K2Ca2(CO3)3 (R3): theory against experiment

Volume. Calculations give 12.88 Å³/atom with r²SCAN+rVV10 and 13.16 Å³/atom with DFT (r2SCAN). Measurements give 13.15 Å³/atom (293 K, diffraction).